{"compound": "Sb₂Se₂Te", "space_group": "R-3m, no. 166", "system": "+3% biaxial strain in the (0001) plane", "method": "DFT-LDA", "mean atomic volume [A^3/atom]": 27.5, "measured": "unstrained Sb2Se2Te (R3m): volume = 28.79 Å³/atom (diffraction)"}
{"compound": "RuSi₂", "space_group": "Fm-3m, no. 225", "method": "AM05", "mean atomic volume [A^3/atom]": 14.8}
{"compound": "TiSi₂O₆", "space_group": "C222, no. 21", "system": "+2% biaxial strain in the (001) plane", "method": "DFT (PBE)", "mean atomic volume [A^3/atom]": 16.4}
{"compound": "PbZnI₄", "space_group": "P3m1, no. 156", "system": "+2.4% biaxial strain in the (0001) plane", "method": "PBE+D3(BJ)", "mean atomic volume [A^3/atom]": 37.1}
{"compound": "AgIn", "space_group": "P-6m2, no. 187", "method": "DFT-LDA", "mean atomic volume [A^3/atom]": 19.1}
{"compound": "triiron silicide", "space_group": "Fm-3m, no. 225", "method": "RPBE", "mean atomic volume [A^3/atom]": 11.4, "measured": "volume = 11.34 Å³/atom (diffraction)"}
{"compound": "2H-lead(II) iodide", "system": "+3% biaxial strain in the (0001) plane", "method": "DFT-LDA", "mean atomic volume [A^3/atom]": 40.2, "measured": "unstrained PbI2 (P-3m1): volume = 41.79 Å³/atom (diffraction)"}
{"compound": "tantala", "space_group": "Pmmn, no. 59", "system": "-1% biaxial strain in the (100) plane", "method": "CHGNet 0.3.0+D3(BJ) (machine-learned potential)", "mean atomic volume [A^3/atom]": 13.9, "measured": "unstrained Ta2O5 (Pmmm): volume = 12.73 Å³/atom (diffraction)"}